Computed values

ordered Sr0.8Ca0.2S in I4/mmm, no. 139
functional: TASK
remark: doubtful
electron effective mass m*: 0.43 mₑ

Co3Pt8 in C2/m, no. 12
functional: EAM (force field)
volume per atom: 14 A^3/atom

wurtzite InP in P63mc, -1.6% biaxial strain in the (10-10) plane
functional: RS-DDH
computed lowest direct bandgap: 1.316 eV
observed: InP (P63mc): band gap = 1.42 eV (nanostructure, 300 K, photoluminescence)

Cs2LiLaI6 in Fm-3m, no. 225
functional: r2SCAN
remark: doubtful
harmonic mean of the directional hole effective masses: 1.033 mₑ

Al4P3Bi in I-42m, no. 121
functional: SOGGA11
electron effective mass m*: 0.21 mₑ

cadmium dolomite (Mg0.5Cd0.5CO3)
functional: LAK
remark: doubtful: it includes the strain energy of another functional's geometry
ΔEf: -2.0 eV/atom

PbNbF6 in Fm-3m, no. 225
functional: LDA
remark: doubtful: the average over energy may be far from the value at the Fermi level itself, and can even change the other way
N(E) within ~0.2 eV of EF: 1.727 states/eV per atom

Fe2Rh5Si in Pbam, no. 55
functional: HSE06
net spin moment: 1.3 μB/atom

TlGaF6 in R-3, no. 148, +3% (0001) biaxial strain
functional: revM06
computed Eg: 7.2 eV

BaLa2O2 in I4/mmm, +3% biaxial strain in the (110) plane, other dimensions held
functional: AM05
remark: doubtful: it relaxed to a cell whose proportions differ from the given one's by over 8%
N(E) within ~0.2 eV of EF: 1.062 states/eV per atom
E_strained − E_unstrained: 9.903 meV per atom
avg. in-plane stress (+ = tension): 1.833 GPa

BaSe in P63/mmc, no. 194
functional: LDA
computed lowest direct bandgap: 1.800 eV
observed: BaSe (NaCl type, Fm-3m): smallest direct gap = 3.66 eV (single crystal, 2 K, direct gap at X point)

Ru2Al3 in I4/mmm, no. 139, under uniaxial strain of -1.5% in the [100] direction
functional: r2SCAN-L
volume per atom: 13 A^3/atom

NTe in P-6m2, no. 187
functional: HSE06
remark: doubtful: it includes the strain energy of another functional's geometry
ΔEf: 1.8 eV/atom

Ag9InSn2 in P-6m2, +1.5% biaxial strain in the (0001) plane
functional: PET-OMat-S (machine-learned potential)
E_strained − E_unstrained: 2.875 meV per atom
avg. in-plane stress (+ = tension): 1.245 GPa

Fe5Ni4Si3 in Imm2, Imm2 order with 83% unlike pairs
functional: PBEsol
N(E) within ~0.4 eV of EF: 1.010 states/eV per atom
electron spin polarization in an energy window around EF: -28.07 %
largest local magnetic moment (spin contribution): 1.454 Bohr magnetons
ΔE relative to the Imm2 ordered structure (67% unlike pairs): 28.41 meV per atom

PrScSb in I4/mmm, no. 139
functional: PET-OMat-S (machine-learned potential)
C44: 27.36 GPa
Poisson's ratio νH in the Hill approximation: 0.277
polycrystalline longitudinal sound velocity: 4.188 km/s
S-wave velocity of the polycrystalline material: 2.326 km/s
ΘD (elastic): 254.1 K